{"compound": "Te₃As₄", "space_group": "R3̄m, no. 166", "system": "(0001)-plane biaxial strain: -2.4%", "method": "r2SCAN+D3(BJ)", "length of lattice vector a [Å]": 3.891, "cell length c [Å]": 40.62, "density ρ [g/cc]": 6.385, "mean NN distance [Å]": 2.747, "minimum distance from As to its nearest neighbors [Å]": 2.574, "longest As bond length in the first coordination shell [Å]": 2.944}
{"compound": "Cu₅NiSn₂", "space_group": "R3m, no. 160", "method": "r²SCAN", "heat of formation [eV atom⁻¹]": 0.04}
{"compound": "BaYLiS3", "space_group": "P21/m", "method": "GGA-PBEsol", "heat of formation [eV atom⁻¹]": -2.00}
{"compound": "ZrPt₅Cu₂", "space_group": "I4/mmm, no. 139", "method": "SevenNet-l3i5 (machine-learned potential)", "lowest Γ-point phonon frequency excluding acoustic modes (imaginary reported as negative) [1/cm]": 76.94}
{"compound": "BaLaFeSnO₆", "space_group": "Pc, no. 7", "method": "GGA-PBEsol", "remark": "not the ground state", "computed energy band gap [eV]": 0.44}
{"compound": "Cr₂NbWN₄", "space_group": "P3m1, no. 156", "system": "(0001)-plane biaxial strain: +1.6%", "method": "MN15-L", "electronic DOS in a window of about ±0.2 eV centered on the Fermi energy [states/eV per atom]": 0.371}
{"compound": "tetragonal dimolybdenum boride", "space_group": "I4/mcm, no. 140", "system": "uniaxial strain ε = +0.5% along [001]", "expt.": "unstrained Mo2B (I4/mcm): volume 12.15 Å³/atom (diffraction)", "method": "GGA-PBEsol", "V/N [Å3/atom]": 12.0}
{"compound": "Si₂CN₄", "space_group": "Aea2, no. 41", "system": "(010)-plane biaxial strain: -1.5%", "method": "HSE", "CBM effective mass [mₑ]": 1.01}
{"compound": "TiRh4Zn2Ge", "space_group": "P4/mmm", "system": "P4/mmm order with 67% unlike pairs", "method": "HSE", "remark": "doubtful: it includes the strain energy of another functional's geometry", "energy relative to the P4/mmm ordering with 100% unlike pairs [meV atom⁻¹]": 14.21}
{"compound": "CoAuCu2In8", "space_group": "I4/mmm", "method": "r²SCAN", "V/N [Å3/atom]": 21.1}
{"compound": "Cr₂PtB₂", "space_group": "Immm, no. 71", "method": "r²SCAN", "remark": "not the ground state; doubtful", "heat of formation [eV atom⁻¹]": -0.11}
{"compound": "Ag2CoSnS4", "space_group": "I-4", "method": "optB88-vdW", "net magnetic moment μ [Bohr magnetons per atom]": 0.00}
{"compound": "Cs₂La₂OSe₃", "space_group": "P3m1, no. 156", "method": "HSE", "computed energy band gap [eV]": 2.36}
{"compound": "Rb₂ZnPo₂", "space_group": "Ibam, no. 72", "method": "r²SCAN", "V/N [Å3/atom]": 41.9}
{"compound": "L12 Pt₃Sn", "system": "uniaxial strain ε = +2% along [111]", "method": "HSE12s", "computed energy band gap [eV]": 0.00}
{"compound": "Sn₈GePb₇", "space_group": "P4̄, no. 81", "system": "(110)-plane biaxial strain: -2.4%", "method": "PET-MAD-S 1.6 (machine-learned potential)", "elastic strain energy [meV atom⁻¹]": 9.249, "direction-averaged in-plane stress σip (positive for tension) [GPa]": -1.655}
{"compound": "Ca₂LaPt₂PdGe₃", "space_group": "Amm2, no. 38", "system": "at the lattice parameters of Ca₂LaPt₂PdSn₃", "method": "r²SCAN", "Debye temperature (elastic) [K]": 182.4}
{"compound": "ordered Sr₀.₅Ca₁.₅IrAgN", "space_group": "Pmma, no. 51", "method": "GGA-PBEsol", "heat of formation [eV atom⁻¹]": -0.58}
{"compound": "MgTa2O6", "space_group": "Cmmm", "expt.": "MgTa2O6 (P42/mnm): band gap 4.28 eV (absorption edge in optical transmission)", "method": "HSE", "computed minimum direct band gap [eV]": 4.044}
{"compound": "Mn₂In", "space_group": "Cmcm, no. 63", "method": "LDA", "remark": "not the ground state", "electronic DOS in a window of about ±0.2 eV centered on the Fermi energy [states/eV per atom]": 0.910, "electron spin polarization in an energy window around EF [%]": -0.42, "largest on-site spin moment [μB]": 2.905}
{"compound": "magnesium indium oxide", "space_group": "Cmce, no. 64", "system": "at the lattice parameters of MgLa₂O₄", "method": "HSE", "computed minimum direct band gap [eV]": 1.584}
{"compound": "sodium thiophosphate", "space_group": "Pmn2₁, no. 31", "method": "PET-OMat-S (machine-learned potential)", "heat of formation [eV atom⁻¹]": -0.86}
{"compound": "NiCrSb2", "space_group": "P63/mmc", "system": "on the lattice of NiWSb2", "method": "LDA+SOC", "net magnetic moment μ [Bohr magnetons per atom]": 0.60}
{"compound": "C16H8S3", "space_group": "P212121", "method": "SCC-DFTB+LJ (tight binding)", "remark": "doubtful", "CBM effective mass [mₑ]": 9.25}
{"compound": "infinite-layer nickelate GdNiO₂", "method": "r²SCAN", "V/N [Å3/atom]": 11.9}
{"compound": "C₂₆H₁₆Se₂", "space_group": "P2₁/c, no. 14", "method": "HSE06+D3", "computed minimum direct band gap [eV]": 2.881}
{"compound": "CsHg", "space_group": "Pm3̄m, no. 221", "method": "r²SCAN", "electronic DOS in a window of about ±0.2 eV centered on the Fermi energy [states/eV per atom]": 1.197, "average Fermi velocity [10⁵ m/s]": 4.654, "Hill-averaged shear modulus GH [GPa]": 4.02, "Hill-averaged Young's modulus [GPa]": 10.38, "Hill-averaged Poisson ratio": 0.289, "polycrystalline P-wave velocity [km/s]": 1.506}
{"compound": "niobium metal", "space_group": "Fd3̄m, no. 227", "expt.": "Nb (Im-3m): volume 18.07 Å³/atom (diffraction)", "method": "GGA-PBEsol", "V/N [Å3/atom]": 18.2}
{"compound": "DyZnSi", "space_group": "P-6m2", "method": "GGA-PBEsol", "heat of formation [eV atom⁻¹]": -0.63}
{"compound": "MnPt₃O₈", "space_group": "R3̄m, no. 166", "method": "r2SCAN+rVV10", "net magnetic moment μ [Bohr magnetons per atom]": 0.25}
{"compound": "sodium hexafluorotantalate", "space_group": "P4₂/mcm, no. 132", "system": "[001]–[110] shear strain: +4.5%", "method": "r²SCAN", "harmonic average of the effective mass of holes over crystal directions [mₑ]": 4.569, "elastic strain energy [meV atom⁻¹]": 0.228, "shear stress τ [GPa]": 0.152}
{"compound": "KLaSn₂O₆", "space_group": "P4/mmm, no. 123", "method": "HSE06@PBE", "computed minimum direct band gap [eV]": 3.712}